First-principles data

GGA-PBEsol run on Cd3Zn3SSe5 [P3m1] finished: conduction-band effective mass = 0.07 mₑ
r²SCAN run on tetragonal Li2CaSiO4 [I-42m, tetragonal] finished: a = 5.032 Å, c lattice constant = 6.454 Å, mass per unit volume = 2.967 g/cm³, nearest-neighbor distance averaged over all atoms = 1.813 Å; vs measured: a = 5.047, c = 6.486 Å (tetragonal I-42m)
DFT-LDA run on orthorhombic ordered Zr0.25Ti0.75N [Imma, orthorhombic] (remark: doubtful: it includes the strain energy of another functional's geometry) finished: formation enthalpy = -2.1 eV/atom
PET-OMAD-S+D3(BJ) (machine-learned potential) run on elpasolite Cs2LiYCl6 [Fm-3m, cubic] finished: average volume per atom = 26 Å³/atom; vs measured: volume = 28.82 Å³/atom (diffraction)
DFT-LDA run on Bi4S3Te3, sheet, +2% uniaxial strain in its plane, at right angles to a shortest lattice vector finished: directionally averaged hole effective mass (harmonic mean) = 0.659 mₑ
CHGNet 0.3.0 (machine-learned potential) run on monoclinic Ba4FeNiO8 [Pc, monoclinic] (remark: without LO-TO splitting) finished: highest-frequency Γ mode without LO–TO splitting = 582 cm^-1
GGA-PBE run on rhombohedral MgMnSSe [R3m, rhombohedral] (remark: not the ground state) finished: magnetization M = 1.3 Bohr magnetons per atom
GGA-PBE run on InGaAlP3 [Imm2], +2% biaxial strain in the (001) plane finished: conduction-band effective mass = 0.11 mₑ
vdW-DF2 run on ε-TiH2 [I4/mmm, tetragonal], +0.8% biaxial strain in the (001) plane finished: average volume per atom = 8 Å³/atom; vs measured: unstrained TiH2 (I4/mmm): volume = 7.25 Å³/atom (diffraction)
HSE06@PBE run on orthorhombic CaHfO3, +0.5% biaxial strain in the (100) plane finished: calculated minimum direct band gap = 6.451 eV
PET-OMat-S+D3(BJ) (machine-learned potential) run on orthorhombic ordered Cs0.5Rb0.5InBr0.5Cl2.5 [Imm2, orthorhombic] (remark: without LO-TO splitting) finished: highest-frequency Γ mode without LO–TO splitting = 244 cm^-1
r²SCAN run on cubic Ni3ZnN [Pm-3m, cubic] finished: calculated bandgap energy = 0.0 eV; vs measured: band gap = 0 eV (perovskite, a metal, no gap)
GGA-PBE run on monoclinic ordered NiSi0.25Ge0.75 [Pm, monoclinic], at 1.5 GPa finished: average volume per atom = 13 Å³/atom
rSCAN run on trigonal Li2MnF6 [P-3m1, trigonal] finished: magnetization M = 0.3 Bohr magnetons per atom
r²SCAN+rVV10 run on monoclinic BiSbSe3 [C2/m, monoclinic] finished: directionally averaged hole effective mass (harmonic mean) = 0.225 mₑ
GGA-PBE run on cubic K2SeBr6 [Fm-3m, cubic], +0.5% uniaxial strain along [110] (remark: doubtful) finished: directionally averaged hole effective mass (harmonic mean) = 1.172 mₑ